crystal; space group; system; functional; remark; result; experimental value
tetragonal Hf2N2O; I4/mmm; neutral N(i), periodic cell with 25 atoms; GGA-PBE; -; "net spin magnetization integrated over the cell 1 μB; maximum site-projected spin moment 0.582 μB"; -
tetragonal Sr2TiNbO6 (strontium titanium niobium oxide); P4/mmm; Mn(Ti), 1 of 4 replaced; r²SCAN; doubtful: the cell's symmetry or starting geometry may have kept it from a lower structure; ⟨dNN⟩ (dopant site, 6-fold coordination) 2.090 Å; -
rock-salt calcium oxide; Fm-3m; (110) surface plane, thickness t = 8.6 Å; GGA-PBE; -; EA 1.56 eV; CaO (Fm-3m): electron affinity 1 eV
trigonal Al2NP; P3m1; -; GGA-PBEsol; -; cell volume per atom 14.9 Å³/atom; -
rhombohedral ordered Ga0.25Al0.75P0.25As0.75; R3m; Si(Ga), 1 of 4 replaced; mBJ; doubtful: the moment doesn't fit the electron count, so bands are partly filled on this k-mesh; "calculated widest DOS gap near the Fermi level EF 1.289 eV; calculated occupied-unoccupied gap 0.000 eV"; -
M'-LuTaO4; P2/c; (010) surface, 5.4 Å film; MACE-MPA-0 (machine-learned potential); -; surface energy σ 0.66 J/m2; -
rhombohedral Na3AgO2 (sodium silver oxide); R-3c; -; GGA-PBE; -; "mass per unit volume 3.492 g cm⁻³; average nearest-neighbor distance ⟨dNN⟩ 2.200 Å; unit cell dimension a 6.878 Å; cell parameter along the c axis 14.54 Å; average distance between Ag and its 2 nearest neighbours 2.030 Å"; -
monoclinic Ag2InSn intermetallic; P2_1/m; (010) surface plane, thickness t = 4.9 Å; GGA-PBEsol; -; near-Fermi-level density of states (DOS, window half-width ≈ 0.2 eV) 0.393 states/eV per atom; -
α-diniobium carbide; Pnma; neutral v(C), periodic cell with 24 atoms; GGA-PBE; -; near-Fermi-level density of states (DOS, window half-width ≈ 0.4 eV) 0.605 states/eV per atom; -
zinc-blende boron nitride; -; O(N), 1 of 27 replaced; DFT-LDA; -; "calculated widest DOS gap near the Fermi level EF 4.344 eV; calculated occupied-unoccupied gap 0.000 eV"; undoped BN (cubic, F-43m): band gap 6.2 eV (indirect)
rock-salt ZrC; Fm-3m; (001) surface, 4.7 Å film; optB88-vdW; doubtful: it includes the strain energy of another functional's geometry; surface energy σ 1.92 J/m2; ZrC (Fm-3m): mean surface energy 0.9 J/m²
orthorhombic WNbO4 (tungsten niobium oxide); Cmmm; (010) surface plane, thickness t = 3.5 Å; GGA-PBEsol; -; surface energy σ 1.41 J/m2; -
orthorhombic ordered Ga0.6Al0.4As; Imm2; (100) surface plane, thickness t = 4.1 Å; HSE06@PBE; -; calculated smallest valence-to-conduction band gap at the same k-point 2.380 eV; Ga0.6Al0.4As (alloy, F-43m): band gap 1.92 eV (film, 296 K, band-edge photoluminescence peak energy, composition by AES)
cubic CaNiH3 (calcium nickel hydride); Pm-3m; -; GGA-PBE; -; near-Fermi-level density of states (DOS, window half-width ≈ 0.4 eV) 0.168 states/eV per atom; -
Sb2SeTe2; R-3m; sheet, 1 layer; HSE; -; calculated energy band gap 1.14 eV; bulk Sb2SeTe2 (alloy, R-3m): band gap 0.38 eV (4.2 K, infrared transmission)
orthorhombic Sn3Si2CGe4; Imm2; -; GGA-PBE; -; near-Fermi-level density of states (DOS, window half-width ≈ 0.4 eV) 0.079 states/eV per atom; -
trigonal GaAlNP; P3m1; (11-20) surface plane, thickness t = 8.7 Å; GGA-PBEsol; -; surface energy σ 0.41 J/m2; -
Ca; -; (110) film, about 14 Å thick, with Ba for the outermost Ca; GGA-PBEsol; -; near-Fermi-level density of states (DOS, window half-width ≈ 0.2 eV) 1.547 states/eV per atom; -
triclinic Si (silicon); P-1; neutral v(Si) (site 1 of 4), periodic cell with 32 atoms; GGA-PBEsol; -; "mean radial displacement of the defect's first coordination shell (positive outward) -0.308 Å; greatest distance moved by any host atom 0.609 Å"; -
orthorhombic AlBN2; Pmc2_1; -; PBE+D2; doubtful: it includes the strain energy of another functional's geometry; enthalpy of mixing ΔH_mix from the P63mc end members AlN and BN 249.2 meV/atom; -
rhombohedral ordered Sc0.5Al0.5N; R-3m; (11-20) surface plane, thickness t = 6.1 Å; GGA-PBE; -; surface energy σ 2.33 J/m2; -
trigonal ordered GaTe0.25Se0.5S0.25; P3m1; Pb(Ga) (site 2 of 4), 1 of 16 replaced; DFT-LDA; doubtful: the moment doesn't fit the electron count, so bands are partly filled on this k-mesh; "net spin magnetization integrated over the cell 0.724 μB; maximum site-projected spin moment 0.169 μB"; -
orthorhombic TiGeO4; Cmmm; (010) surface plane, thickness t = 6.4 Å; r²SCAN; -; calculated energy band gap 2.25 eV; -
tetragonal WPt3 intermetallic; I4/mmm; (100) surface plane, thickness t = 9.8 Å; MACE-MPA-0 (machine-learned potential); -; surface energy σ 2.21 J/m2; -
cubic CrReO4 (chromium rhenium oxide); P-43m; -; optB88-vdW; -; calculated occupied-unoccupied gap 0.000 eV; -
triclinic Ge11Si3; P1; -; GGA-PBEsol; -; "unit cell dimension a 3.975 Å; length of lattice vector b 6.880 Å; cell parameter along the c axis 11.91 Å"; -
MgSiO3; R32; -; GGA-PBE; -; calculated energy band gap 4.81 eV; MgSiO3 (enstatite, Pbca): band gap 8.8 eV (300 K, normal-incidence specular reflectance)
tetragonal WRuO4 (tungsten ruthenium oxide); P-42_1m; neutral v(W), periodic cell with 24 atoms; GGA-PBEsol; -; "mean radial displacement of the defect's first coordination shell (positive outward) 0.208 Å; greatest distance moved by any host atom 0.322 Å"; -
tetragonal AlPS4 (aluminum thiophosphate); I-4; neutral Al(P), 30-atom simulation cell, with respect to the elemental phases; DFT-LDA; doubtful: it includes the strain energy of another functional's geometry; formation energy E_f 0.57 eV; -
orthorhombic ordered Mg0.5Zn0.5GeO3; Pmc2_1; neutral v(Zn), 40-atom simulation cell, with respect to the elemental phases; PET-OMat-S (machine-learned potential); -; formation energy E_f 5.17 eV; -
monoclinic ordered Ga0.5Al0.5As0.5P0.5; Cm; (010) surface plane, thickness t = 5.9 Å; GGA-PBE; -; E_vac − E_VBM 5.37 eV; -
hexagonal NiFe intermetallic; P-6m2; neutral Ni(Fe), periodic cell with 36 atoms; rSCAN; -; "near-Fermi-level density of states (DOS, window half-width ≈ 0.4 eV) 0.775 states/eV per atom; near-EF spin polarization -65.24 %; maximum site-projected spin moment 2.788 μB"; -